- L12 NiAu3 (Pm-3m), -1.5% uniaxial strain along [110]: DFT-PBE (remark: doubtful) density of states within about 0.2 eV of the Fermi level 0.627 states/eV per atom, mean Fermi velocity 4.972 10⁵ m/s
- orthorhombic CoPtPdAg (Pmmm, #47): DFT-PBE density of states within about 0.2 eV of the Fermi level 1.185 states/eV per atom, mean Fermi velocity 2.805 10⁵ m/s, spin polarisation near the Fermi level -69.57 %, largest spin moment on one atom 2.125 μB
- WC-type NbN (P-6m2): DFT-PBEsol density of states within about 0.2 eV of the Fermi level 0.116 states/eV per atom
- tetragonal RuCuAl4 (P4/mmm, #123), +1.5% biaxial strain in the (110) plane, other dimensions held: DFT-PBE density of states within about 0.2 eV of the Fermi level 0.358 states/eV per atom, energy relative to the unstrained cell 6.027 meV/atom, mean in-plane stress, positive in tension 3.611 GPa
- hexagonal TiCoSi (P-62m, #189): SCAN density of states within about 0.2 eV of the Fermi level 0.643 states/eV per atom
- orthorhombic YGa3N4 (Cmmm, #65): DFT-r2SCAN (remark: doubtful) density of states within about 0.2 eV of the Fermi level 0.022 states/eV per atom
- rock-salt ScP: DFT-PBE density of states within about 0.2 eV of the Fermi level 0.128 states/eV per atom
- hexagonal SbVBi2I2 (P-6m2, #187), on the lattice of SbTaBi2I2: LAK density of states within about 0.2 eV of the Fermi level 0.656 states/eV per atom, spin polarisation near the Fermi level -3.23 %, largest spin moment on one atom 2.482 μB
- tetragonal Ba2TiRuO6 (P4/mmm, #123), at 2 GPa: DFT-PBE density of states within about 0.2 eV of the Fermi level 0.376 states/eV per atom, spin polarisation near the Fermi level 18.06 %
- tetragonal Fe2PtPd (P4/mmm, #123): SCAN density of states within about 0.2 eV of the Fermi level 0.606 states/eV per atom, mean Fermi velocity 4.918 10⁵ m/s, spin polarisation near the Fermi level -58.14 %, largest spin moment on one atom 3.265 μB
- trigonal HfSi3C2Ge2 (P3m1, #156): DFT-PBEsol density of states within about 0.2 eV of the Fermi level 0.276 states/eV per atom
- Fe (Fm-3m): DFT-PBE (remark: doubtful) density of states within about 0.2 eV of the Fermi level 1.606 states/eV per atom, mean Fermi velocity 3.768 10⁵ m/s, shear modulus (Hill average) 175.2 GPa, Young's modulus (Hill average) 435.8 GPa, elastic constant C11 424.2 GPa, elastic constant C12 213.3 GPa [observed: Fe (Im-3m): shear modulus = 83 GPa (298 K); Fe (ferrite (bcc), Im-3m): Young's modulus = 211 GPa (293 K, dynamic technique)]
- hexagonal CrNiAs (P-62m, #189), -1.2% biaxial strain in the (0001) plane: DFT-PBEsol density of states within about 0.2 eV of the Fermi level 0.593 states/eV per atom, spin polarisation near the Fermi level 45.62 %, largest spin moment on one atom 2.680 μB, energy relative to the unstrained cell 2.537 meV/atom, mean in-plane stress, positive in tension -2.773 GPa [observed: unstrained CrNiAs (P-62m): ordered moment = 1.25 μB (powder, for Cr, neutron diffraction)]
- hexagonal LaCu3Pt2 (P6/mmm, #191), -1.6% uniaxial strain along [1-100]: DFT-r2SCAN density of states within about 0.2 eV of the Fermi level 0.269 states/eV per atom, energy relative to the unstrained cell 2.157 meV/atom, uniaxial stress, positive in tension -2.291 GPa
- tetragonal MoPt (P4/mmm, #123): DFT-PBE density of states within about 0.2 eV of the Fermi level 0.877 states/eV per atom, mean Fermi velocity 4.505 10⁵ m/s
- monoclinic HfTiNbVN4 (P2/m, #10), on the lattice of HfTiTaNbN4: DFT-PBEsol density of states within about 0.2 eV of the Fermi level 0.479 states/eV per atom, spin polarisation near the Fermi level 3.29 %, largest spin moment on one atom 0.871 μB